Computed values

Calculations on LaMoO3 (Pnma, #62) with r²SCAN+U yield a calculated Eg of 2.99 eV.
With r²SCAN, we obtain for the (310) surface of ZnBe3Te4 (P-43m) (remark: perhaps lowered by a distortion) a specific surface energy of 0.60 J m-2.
With r²SCAN, we obtain for Hf2Nb3CuSi3 (Pnma, #62) a shear elastic modulus of 98 GPa and a Young's modulus of 249 GPa.
Calculations on ScHf6Zr3N12 (P2/m, #10) with LDA yield a bulk elastic modulus of 238 GPa.
With r²SCAN, we obtain for a (110)-oriented Cu7HfTa7TcN16 surface (C2/m, #12) (remark: may be polar) a specific surface energy of 1.48 J m-2.
Calculations on NaBa4B3N6 (Im-3m, #229) with an estimate of Ce³⁺'s light (r²SCAN+U ΔSCF and a learned potential's force constants, scaled to measurement) yield an estimated photon energy of 5d → 4f emission from trivalent cerium of 2.40 eV.
With HSE06, we obtain for LiGaAl2O2N2 (P21, #4) a calculated direct band gap of 4.80 eV, a calculated band gap including spin-orbit coupling of 4.80 eV, a ρ of 3.78 g/cm³ and an energy above the convex hull of competing phases of 33 meV per atom.
Calculations on the point defect Va_O^× in NaLiBe3O4 (I41/a, #88) (in the oxygen-rich limit) with r²SCAN yield an E_form of 7.35 eV.
Calculations on CsIn4As3Se2 (P-4m2, #115) with r²SCAN+rVV10 yield an atomic volume of 30.0 Å3/atom.
Calculations on the point defect Va_O in Li4Mg24Zn8Hf3O40 (P1, #1) with the study of a defect in DD-RSH-CAM (with r²SCAN's lattice and size correction) yield an anion vacancy donor level below the conduction band minimum (DD-RSH-CAM) of 1.05 eV, an acceptor charge transition level (CTL) of the defect above EV in DD-RSH-CAM of 5.65 eV and a DD-RSH-CAM depth of the defect's deepest level from the nearer band edge of 1.21 eV.
Calculations on a (001)-oriented ordered Hg0.25Cd0.75Te surface (I-42m, #121) with r²SCAN+rVV10 yield a specific surface energy of 0.44 J m-2.
With r²SCAN, we obtain for the point defect He_i in Zr13N15 (C2/m, #12) an E_bind (single He interstitial) of -0.69 eV, a ΔV_rel(He_i) of 1.6 Å^3 and a change in total magnetization of the cell upon insertion of one He atom of 0.00 μB.
Calculations on K2Pd3Se4 (Fmmm, #69) with r²SCAN yield a ρ of 5.07 g/cm³, an energy above the convex hull of competing phases of -44 meV per atom and a crystal binding energy relative to isolated atoms of 3.49 eV/atom.
With r²SCAN, we obtain for clinoenstatite (magnesium metasilicate) (P21/c, #14) a ρ of 3.21 g/cm³, an energy above the convex hull of competing phases of -7 meV per atom and a crystal binding energy relative to isolated atoms of 6.05 eV/atom. Measurements on MgSiO3 (P21/c) find a density of 3.18 g/cm³ (clinoenstatite, 293 K).
With HSE06, we obtain for Ba2FeS4 (P-1, #2) a calculated direct band gap of 2.35 eV.
With r²SCAN, we obtain for Hf5N4 (I4/m, #87) a net spin moment of 0.00 μB/atom.